Computed values

crystal  symmetry  system  method  remark  result  experimental value
NbWTe4  -  2D sheet, under an in-plane biaxial strain of +2%  PET-OMat-S (machine-learned potential)  -  lowest zone-center optical phonon frequency (negative if imaginary) 64.13 1/cm  -
Mg2SiO4  P-3m1  +2% uniaxial strain along [0001]  r2SCAN meta-GGA  -  lowest zone-center optical phonon frequency (negative if imaginary) 149.5 1/cm  -
Rb4TiSe4  P-43m, no. 215  -  DFT (PBE)  doubtful  directionally averaged hole effective mass (harmonic mean) 5.272 mₑ  -
delta′-niobium nitride  -  ε_biax = +2% in the (0001) plane  DFT (PBEsol)  -  DOS within ~0.2 eV of E_F 0.239 states/eV per atom; mean Fermi speed 4.772 10⁵ m/s; energy difference ΔE with respect to the unstrained lattice 18.31 meV per atom; average in-plane stress (tensile positive) 13.73 GPa  -
rock-salt TlBr  Fm-3m  -1.2% uniaxial strain along [001]  DFT (PBE)  without LO-TO splitting  highest phonon wavenumber at q = 0 (without LO–TO splitting) 53 1/cm  unstrained TlBr (Pm-3m): zone-centre TO phonon = 43 cm⁻¹ (infrared reflectivity oscillator fit)
Pb2ZrSnO6  I4/m, no. 87  at 8 gigapascals  DFT (PBE)  -  volume per atom 14 Å³/atom  -
AlGaMgO4  R3m, no. 160  at 9 gigapascals  DFT (PBEsol)  -  electron effective mass 0.32 mₑ  -
Ru3Si2  P-6m2, no. 187  constrained to the Ru3Ge2 lattice  DFT-LDA  -  DOS within ~0.2 eV of E_F 1.080 states/eV per atom  -
MnP-type platinum monogermanide  Pnma, no. 62  ε_biax = -2.4% in the (001) plane  DFT-LDA  -  DOS within ~0.2 eV of E_F 0.259 states/eV per atom  -
ZrCr3B2  P6/mmm, no. 191  -  PET-OMat-S (machine-learned potential)  -  shear modulus (VRH average) 90.13 GPa; polycrystalline Young's modulus (Hill) 239.3 GPa; C11 322.6 GPa; C12 164.6 GPa; C13 196.9 GPa; C33 326.1 GPa  -
Fe2CoPdNi4  Pmmm, no. 47  -1.5% strain applied along the [010] axis  DFT (PBEsol)  -  net spin moment 1.3 μB/atom  -
GeBi2S2Te2  -  2D sheet, under an in-plane biaxial strain of +0.5%  RPBE  doubtful  IP 5.2 eV  -
SiGe  P-3m1, no. 164  ε_biax = +2.4% in the (11-20) plane  PET-OMat-S (machine-learned potential)  -  volume per atom 23 Å³/atom  -
Sr2TiNbO6  P4/mmm  -  WC  doubtful: it includes the strain energy of another functional's geometry  E_f -3.1 eV/atom  -
PbCdSSe  Pmm2, no. 25  -  r2SCAN meta-GGA  -  volume per atom 32 Å³/atom  -
PtCu  Cmmm, no. 65  -  r2SCAN meta-GGA  doubtful  DOS within ~0.2 eV of E_F 0.420 states/eV per atom  -
In2SeS  P-6m2, no. 187  -  PBE+D3(BJ)  -  theoretical bandgap 0.5 eV  -
Ba3SnTi2O9  P4/mmm, no. 123  at 16 gigapascals  DFT (PBE)  -  electron effective mass 0.62 mₑ  -
aluminum chloride  C2/m, no. 12  +0.5% strain applied along the [010] axis  PBE+D3(BJ)  -  lattice parameter along the a axis 5.926 Å; unit cell dimension b 10.32 Å; unit cell dimension c 6.171 Å; density ρ 2.467 g/cc; average nearest-neighbour interatomic distance 2.329 Å; shortest bond length from Cl to its first coordination sphere 2.327 Å  AlCl3 (C2/m): a = 5.914, b = 10.234, c = 6.148 Å (diffraction structure refinement, on the paper's own axes); unstrained AlCl3 (monoclinic, C2/m): density = 2.48 g/cm³ (calculated from unit cell)
In5As2Sb3  R3m, no. 160  at 2 gigapascals  DFT (PBE)  -  volumetric strain -4.373 %  -
titanium orthosilicate  F-43m, no. 216  -  DFT (PBEsol)  -  shear modulus (VRH average) 26.10 GPa; polycrystalline Young's modulus (Hill) 72.87 GPa; C11 139.8 GPa; C12 105.2 GPa; C44 34.39 GPa  -
ScGe2SbSe5  -  2D sheet, under an in-plane biaxial strain of +1.5%  HSE06 hybrid DFT  -  theoretical minimum vertical band gap 0.955 eV  -
SnSe  -  sheet, +4.8% biaxial strain in its plane  DFT-LDA  without LO-TO splitting  highest phonon wavenumber at q = 0 (without LO–TO splitting) 211 1/cm  -
TaW7  P2/m  -2.25% uniaxial strain along [001]  DFT (PBEsol)  -  lattice parameter along the a axis 2.763 Å; unit cell dimension b 9.004 Å; unit cell dimension c 5.130 Å; density ρ 19.38 g/cc; average nearest-neighbour interatomic distance 2.696 Å; shortest bond length from Ta to its first coordination sphere 2.697 Å  -